Calculated properties

| compound | space group | system | theory | remark | result | experimental value |
|---|---|---|---|---|---|---|
| CrSi₂ | I4/mmm, No. 139 | - | r2SCAN | - | modulus of rigidity (Hill average) 191.1 GPa; Young's modulus E in the Hill approximation 443.4 GPa; total energy with respect to the P6222 structure -20.06 meV per atom; Poisson's ratio (Voigt–Reuss–Hill average) 0.160; longitudinal wave speed c_L in a polycrystal 9.570 km/s; isotropic aggregate V_S 6.088 km/s | CrSi2 (P6222): shear modulus 147 GPa, Young's modulus 354.6 GPa (single crystal), Poisson's ratio 0.16 (single crystal) |
| FePtNi₂ | R3̄m, No. 166 | - | SevenNet-l3i5 (machine-learned potential) | - | modulus of rigidity (Hill average) 74.10 GPa; Young's modulus E in the Hill approximation 196.2 GPa; elastic stiffness c11 302.3 GPa; elastic stiffness c12 156.2 GPa; elastic stiffness c13 107.2 GPa; elastic stiffness c33 325.7 GPa | - |
| AgIn | C2/m | - | PET-OMAD-S (machine-learned potential) | doubtful: it relaxed to a cell whose proportions differ from the given one's by over 8% | modulus of rigidity (Hill average) 14.85 GPa; Young's modulus E in the Hill approximation 41.60 GPa; Poisson's ratio (Voigt–Reuss–Hill average) 0.400; longitudinal wave speed c_L in a polycrystal 3.099 km/s; isotropic aggregate V_S 1.264 km/s; elastic Debye temperature θ_D 157.2 K | - |
| TiMoN₂ | P4/mmm, No. 123 | - | PET-OMat-S (machine-learned potential) | - | modulus of rigidity (Hill average) 84.38 GPa; Young's modulus E in the Hill approximation 230.1 GPa; elastic stiffness c11 410.6 GPa; elastic stiffness c12 296.6 GPa; elastic stiffness c13 152.0 GPa; elastic stiffness c33 506.3 GPa | - |
| Ba3ZrHf2O9 | P4/mmm | - | r2SCAN | - | modulus of rigidity (Hill average) 106.3 GPa; Young's modulus E in the Hill approximation 263.6 GPa; elastic stiffness c11 333.2 GPa; elastic stiffness c12 86.20 GPa; elastic stiffness c13 86.18 GPa | - |
| ScAlO₃ | Pm3̄m, No. 221 | - | rigid-ion Morse (force field) | - | modulus of rigidity (Hill average) 109.8 GPa; Young's modulus E in the Hill approximation 275.4 GPa; total energy with respect to the I4/mcm structure 258.2 meV per atom; Poisson's ratio (Voigt–Reuss–Hill average) 0.253; longitudinal wave speed c_L in a polycrystal 9.116 km/s; isotropic aggregate V_S 5.240 km/s | ScAlO3 (perovskite, Pnma): shear modulus 140 GPa (isotropic aggregate), longitudinal speed of sound 10.08 km/s (isotropic aggregate), transverse speed of sound 5.72 km/s (isotropic aggregate) |
| Ag₃Bi₂AsSe₆ | P3̄m1, No. 164 | - | PET-MAD-S 1.6 (machine-learned potential) | - | modulus of rigidity (Hill average) 20.04 GPa; Young's modulus E in the Hill approximation 54.11 GPa; elastic stiffness c11 96.19 GPa; elastic stiffness c12 47.14 GPa; elastic stiffness c13 47.20 GPa; elastic stiffness c33 72.81 GPa | - |
| hcp Ru | P6₃/mmc, No. 194 | at 4 GPa | EAM (force field) | - | modulus of rigidity (Hill average) 184.0 GPa; Young's modulus E in the Hill approximation 512.6 GPa; elastic stiffness c11 1002 GPa; elastic stiffness c12 666.0 GPa; elastic stiffness c13 681.7 GPa; elastic stiffness c33 1142 GPa | Ru (P63/mmc) at ambient pressure: shear modulus 172 GPa, Young's modulus 413.7 GPa (annealed), C33 640.5 GPa; Ru (hcp, P63/mmc) at ambient pressure: C11 562.6 GPa (single crystal, 298 K); Ru (hexagonal, P63/mmc) at ambient pressure: C12 188 GPa (single crystal, 298 K), C13 167.4 GPa (single crystal, 293 K, ultrasonic) |
| ordered In₀.₅Ga₀.₅P | R3m, No. 160 | on the lattice of InGaAs2 | LDA | - | modulus of rigidity (Hill average) 36.84 GPa; Young's modulus E in the Hill approximation 86.25 GPa; elastic stiffness c11 94.98 GPa; elastic stiffness c12 19.06 GPa; elastic stiffness c13 14.08 GPa; elastic stiffness c33 108.5 GPa | - |
| Hg₃S₂Te | I4̄m2, No. 119 | on the lattice of Cd3S2Te | Stillinger-Weber (force field) | - | modulus of rigidity (Hill average) 17.85 GPa; Young's modulus E in the Hill approximation 48.43 GPa; elastic stiffness c11 75.37 GPa; elastic stiffness c12 41.11 GPa; elastic stiffness c13 49.54 GPa; elastic stiffness c33 77.91 GPa | - |
| Mg₃SSe₂ | P3m1, No. 156 | - | SevenNet-0 (machine-learned potential) | - | modulus of rigidity (Hill average) 17.30 GPa; Young's modulus E in the Hill approximation 46.33 GPa; elastic stiffness c11 75.41 GPa; elastic stiffness c12 35.84 GPa; elastic stiffness c13 30.41 GPa; elastic stiffness c33 88.73 GPa | - |
| cubic CsSnI₃ | Pm3̄m, No. 221 | - | PBE | - | modulus of rigidity (Hill average) 7.63 GPa; Young's modulus E in the Hill approximation 19.60 GPa; elastic stiffness c11 35.67 GPa; elastic stiffness c12 4.91 GPa; elastic stiffness c44 4.57 GPa | - |
| antifluorite Mg₂Sn | Fm3̄m, No. 225 | - | PET-OMat-S (machine-learned potential) | - | modulus of rigidity (Hill average) 18.48 GPa; Young's modulus E in the Hill approximation 47.65 GPa; elastic stiffness c11 59.71 GPa; elastic stiffness c12 26.62 GPa; elastic stiffness c44 19.89 GPa; Poisson's ratio (Voigt–Reuss–Hill average) 0.289 | shear modulus 34.2 GPa (single crystal, isotropic average of measured single-crystal elastic constants), C11 82.4 GPa (sound velocities), C12 20.8 GPa, C44 36.6 GPa |
| CdGa₂O₄ | I4̄, No. 82 | - | AM05 | - | modulus of rigidity (Hill average) 24.57 GPa; Young's modulus E in the Hill approximation 65.87 GPa; elastic stiffness c11 108.9 GPa; elastic stiffness c12 74.58 GPa; elastic stiffness c13 61.65 GPa | - |
| Si₃GeSn₂ | P3m1, No. 156 | - | PET-OMat-S (machine-learned potential) | - | modulus of rigidity (Hill average) 22.10 GPa; Young's modulus E in the Hill approximation 58.31 GPa; elastic stiffness c11 80.00 GPa; elastic stiffness c12 28.57 GPa; elastic stiffness c13 46.53 GPa; elastic stiffness c33 87.38 GPa | - |
| cryolite-type Na3LuF6 | P21/c | - | PET-MAD-S 1.6 (machine-learned potential) | - | modulus of rigidity (Hill average) 21.83 GPa; Young's modulus E in the Hill approximation 56.33 GPa; Poisson's ratio (Voigt–Reuss–Hill average) 0.290; longitudinal wave speed c_L in a polycrystal 4.096 km/s; isotropic aggregate V_S 2.228 km/s; elastic Debye temperature θ_D 310.7 K | - |